Simulation summary

When a neutral Ca-on-Ge antisite in Ca2Pd3Ge (space group R-3m) (24-atom cell) is calculated with r2SCAN, the N(E) within ~0.4 eV of EF is 0.426 states/eV per atom.

When the (010) surface of Ni2Ge (space group Pnma) (3.8 Å film) is calculated with SevenNet-l3i5 (machine-learned potential), the specific surface energy is 1.36 J/m2.

We ran r²SCAN+SOC on GeSi3C3Sn (space group P3m1) and found that its N(E) within ~0.2 eV of EF is 0.121 states/eV per atom.

When NbPt2(010) (space group No. 71) (9.9 Å slab) is calculated with PBE, the work function Φ is 4.72 eV.

When Sc substituting for Lu in C15 LuFe2 (space group Fd-3m) (12.5% Sc) is calculated with PBEsol, the N(E) within ~0.4 eV of EF is 0.920 states/eV per atom, the spin polarisation of the electronic states near the Fermi level is -3.40 %, the net magnetic moment of the simulation cell (spin only) is 23.84 μB and the largest local magnetic moment (spin contribution) is 1.782 μB.

When Mg2PCl(11-20) (space group No. 156) (7.9 Å slab) is calculated with TPSS (remark: doubtful: it includes the strain energy of another functional's geometry), the specific surface energy is 0.59 J/m2.

We ran r2SCAN on C-site P (P_C) in Sr2Sc2CAs2 (space group No. 187) (1 in every 4 substituted) and found that its ΔE_sub is -3.46 eV.

Measurements on InSe (layered, R3m) find an electron affinity of 4.45 eV (few layers). When a two-dimensional (2D) nanosheet of ε-InSe (1-layer) is calculated with rSCAN, the electron affinity is 4.34 eV.

We ran MEAM (force field) on w-AlN(10-10) (13.6 Å slab) and found that its specific surface energy is 1.61 J/m2.

When hcp Mn(0001) (space group No. 194) (4.0 Å slab) is calculated with PBE (remark: doubtful), the N(E) within ~0.2 eV of EF is 1.397 states/eV per atom.

When a sheet of W4SSe7 (space group Cm) (2 layers) is calculated with HSE06@PBE, the theoretical direct band gap is 1.835 eV.

We ran PBE on a neutral Al vacancy (V_Al) (site 1 of 4) in GaAl2AsSb2 (space group No. 1) (simulation box of 24 atoms) and found that its average outward relaxation of the first-neighbor shell around the defect is -0.281 Å and its maximum atomic displacement in the host lattice is 0.364 Å.

We ran PW91 on a (001) thin film of CuAuSn (~13 Å thick ({001} of the parent tetragonal lattice), outermost Sn replaced by Sb) and found that its work function Φ is 4.66 eV.

We ran LDA on MnPdGe (space group No. 189) and found that its spin polarisation of the electronic states near the Fermi level is -40.23 % and its largest local magnetic moment (spin contribution) is 3.108 μB.

When orthorhombic NiGe (space group No. 62) is calculated with PBEsol (remark: doubtful: it includes the strain energy of another functional's geometry), the formation energy per atom is -0.36 eV/atom.

We ran HSE06@PBE on GeSi3(11-20) (space group No. 160) (11.6-Å-thick slab passivated with hydrogen) and found that its theoretical direct band gap is 1.553 eV.

We ran r2SCAN on beta-GaN(110) (11.2 Å slab) (remark: doubtful: it includes the strain energy of another functional's geometry) and found that its specific surface energy is 1.98 J/m2.

When In2GaAlSb4 (space group No. 160) is calculated with PBE (remark: without LO-TO splitting), the ω_max(Γ) is 301 1/cm.

When ScAlInN3 (space group Cc) is calculated with GW (G0W0@PBE), the theoretical E_gap is 2.99 eV.

When WMo3Te6S2 (space group No. 6) is calculated with HSE06@PBE, the theoretical E_gap is 1.07 eV.

When Au-site Co (Co_Au) in MnFeAuAl (space group No. 216) (1 in every 8 substituted) is calculated with PET-OMat-S (machine-learned potential), the ΔE_sub is -0.40 eV.

When ScZnInO4 (space group No. 160) is calculated with PBEsol, the single-crystal elastic constant C13 is 95.67 GPa, the single-crystal elastic constant C33 is 227.2 GPa and the single-crystal elastic constant C44 is 50.61 GPa.

When InAuSn8 (space group C222) is calculated with PBE, the N(E) within ~0.4 eV of EF is 0.428 states/eV per atom.

When the (001) surface of ZnWO4 (space group P2/c) (10.0 Å film) is calculated with PET-OMat-S (machine-learned potential), the specific surface energy is 1.04 J/m2.

When cubic SrF2 (space group No. 225) is calculated with HSE06@PBE, the theoretical direct band gap is 8.903 eV.

When NbIrGe(010) (space group No. 62) (7.8 Å slab) is calculated with revPBE (remark: doubtful: it includes the strain energy of another functional's geometry), the specific surface energy is 2.13 J/m2.

When Hf2SnSiO8 (space group No. 119) is calculated with LDA, the theoretical E_gap is 3.58 eV.

As measured, ZnO (wurtzite, P63mc) has an electron affinity of 4.35 eV. We ran PBE on the (001) surface of rock-salt ZnO (space group Fm-3m) (10.8 Å film) and found that its electron affinity is 4.52 eV.

We ran HSE06 on a sheet of MgSbSe3 (space group R-3) (3 layers) and found that its theoretical E_gap is 1.67 eV.

We ran PBEsol on the (110) surface of Si2N2O (space group Cmc21) (18.8 Å film) and found that its specific surface energy is 1.95 J/m2.

When a neutral Pt vacancy (V_Pt) in Ti2PtNiSi2 (space group No. 31) (simulation box of 24 atoms) is calculated with SCAN, the N(E) within ~0.4 eV of EF is 0.525 states/eV per atom.

We ran PBE0 on Y3Sc2AlN6 (space group No. 156) and found that its theoretical maximum gap around the Fermi energy is 1.843 eV and its theoretical energy gap between occupied and unoccupied states is 1.843 eV.